Formula	Space group	System	Method	Remark	Result	experimental value
Cs$_{2}$SnP$_{2}$	Ibam, orthorhombic	-	MS-PBEl	-	heat of formation -0.4 eV per atom	-
TaV$_{3}$O$_{10}$	P1, triclinic	-	r²SCAN	-	heat of formation -2.6 eV per atom	-
Al$_{2}$CS	P-4m2, tetragonal	-	HSE06	-	calculated E$_{g}$^dir 2.305 eV	-
Sn5SSe3Te	R3m	-	PET-OMAD-S (machine-learned potential)	-	heat of formation -0.4 eV per atom	-
SnPbGe4S2Te4	Cm	-1.5% biaxial strain in the (001) plane	optB88-vdW	-	calculated E$_{g}$^dir 0.611 eV	-
InGa3BSb5	R3m	-	r²SCAN+SOC	-	heat of formation 0.0 eV per atom	-
GaAlO$_{2}$	R-3m, rhombohedral	uniaxial ε_[1-100] = +2.4%, ε$_{⊥}$ = 0	AM05	-	calculated VBM–CBM gap 0.0 eV	-
InAl$_{3}$PSb$_{3}$	R3m, rhombohedral	-	PET-MAD-S 1.6 (machine-learned potential)	-	wavenumber of the lowest-lying optical phonon at the Brillouin zone centre (negative if imaginary) 37.89 cm-1	-
ScZr2NbO8	I-4	-	PBEsol	-	effective mass of electrons 1.71 m₀	-
Sc$_{2}$AlGa	P4/mmm, tetragonal	-	r²SCAN	-	basal-plane ρλ 19.00 10⁻¹⁶ Ω m²; product of resistivity and electron mean free path along the c direction 18.87 10⁻¹⁶ Ω m²	-
TaAl$_{3}$	P6$_{3}$/mmc, hexagonal	-	PBEsol	doubtful	average DOS within approximately ±0.2 eV of the Fermi level 0.420 states/eV per atom	-
ZnZrF$_{6}$	R-3, rhombohedral	uniaxial strain ∥ [0001]: +1.6%	HSE06	-	calculated E$_{g}$^dir 8.776 eV	-
MnSnNi10	C2/m	-	PBEsol	-	average DOS within approximately ±0.4 eV of the Fermi level 1.240 states/eV per atom; spin polarisation of the electronic states near the Fermi level -25.28 %; Voigt–Reuss–Hill shear modulus 88.59 GPa; Young's modulus (Voigt–Reuss–Hill average) 232.1 GPa; maximum atom-resolved spin moment 3.175 μ_B; Voigt-Reuss-Hill Poisson ratio ν$_{VRH}$ 0.310	-
Mg$_{3}$Pd$_{2}$CuGa$_{3}$	P-62m, hexagonal	-	r²SCAN	-	bulk resistivity at room temperature 16 μΩ cm	-
BaTiAsPS$_{8}$	P3, trigonal	-	HSE06	-	cell volume per atom 23 Å3/atom	-
KVI3	P63/mmc	-	HSE06	not the ground state	calculated VBM–CBM gap 3.3 eV	-
Sc$_{2}$SbBi	P6$_{3}$/mmc, hexagonal	at a pressure of 4 GPa	r²SCAN+SOC	-	average DOS within approximately ±0.2 eV of the Fermi level 0.208 states/eV per atom	-
2H-CuAlO$_{2}$	-	-1.2% isotropic strain within the (11-20) plane	r²SCAN+D3(BJ)-ATM	-	cell volume per atom 10 Å3/atom	unstrained CuAlO2 (P63/mmc): volume = 9.99 Å³/atom (diffraction)
Sb$_{2}$GaP$_{3}$	R3, rhombohedral	-	HSE06	-	heat of formation 0.2 eV per atom	-
SrHOI	P6$_{3}$mc, hexagonal	-1% isotropic strain within the (0001) plane	r²SCAN	-	total energy per atom referenced to zero strain 1.162 meV per atom; mean in-plane stress σ$_{∥}$ (positive = tensile) -0.829 GPa	-
GaBNP	P3m1, trigonal	at a pressure of 6 GPa	r²SCANh	-	calculated VBM–CBM gap 1.5 eV	-
MnAl$_{2}$Te$_{4}$	I-42m, tetragonal	sheared by +3.38% between the [001] and [110] axes	mTASK	-	magnetization M 0.0 μ_B/atom	-
CsCa2TaO5	Immm	on the lattice of RbCa2TaO5	PBEsol	-	static ε$_{r}$ 22	-
ZnAl2O4 spinel	Fd-3m	-2.25% uniaxial strain along [111], other dimensions held	r²SCAN	without LO-TO splitting	ω$_{max}$(Γ) 803 cm-1	unstrained ZnAl2O4 (Fd-3m): highest zone-centre phonon = 758 cm⁻¹ (single crystal, Raman)
NbV$_{5}$N$_{3}$	Cm, monoclinic	-	PBEsol	-	heat of formation -1.1 eV per atom	-
stannite Cu2CdSiTe4	I-42m	+2% biaxial strain in the (110) plane	evGW@r²SCAN	-	calculated E$_{g}$^dir 0.811 eV	-
Zr$_{2}$Ru	P-3m1, trigonal	-	r²SCAN	without LO-TO splitting	ω$_{max}$(Γ) 212 cm-1	-
CsNa$_{2}$Bi	Pmmn, orthorhombic	at a pressure of 6 GPa	OFR2	-	calculated VBM–CBM gap 0.7 eV	-
Rb2SiCl6	Fm-3m	-	N12	-	calculated VBM–CBM gap 3.7 eV	-
KBiSSe	R3m	-	PET-OMAD-S (machine-learned potential)	-	wavenumber of the lowest-lying optical phonon at the Brillouin zone centre (negative if imaginary) 72.01 cm-1; orientation-averaged phonon thermal conductivity at 300 K 1.634 W/mK; κ$_{L}$ perpendicular to c at 300 K 1.960 W/mK; lattice thermal conductivity κ$_{L}$ along c at 300 K 0.983 W/mK; isotropic average of the lattice thermal conductivity tensor at 300 K in the absence of isotopic disorder 1.639 W/mK	-
TiTaSb	I4/mmm, tetragonal	-	rev-vdW-DF2	-	cell volume per atom 19 Å3/atom	-
Ir$_{5}$Ru$_{3}$	P4/mmm, tetragonal	-	SevenNet-l3i5 (machine-learned potential)	-	wavenumber of the lowest-lying optical phonon at the Brillouin zone centre (negative if imaginary) 58.03 cm-1	-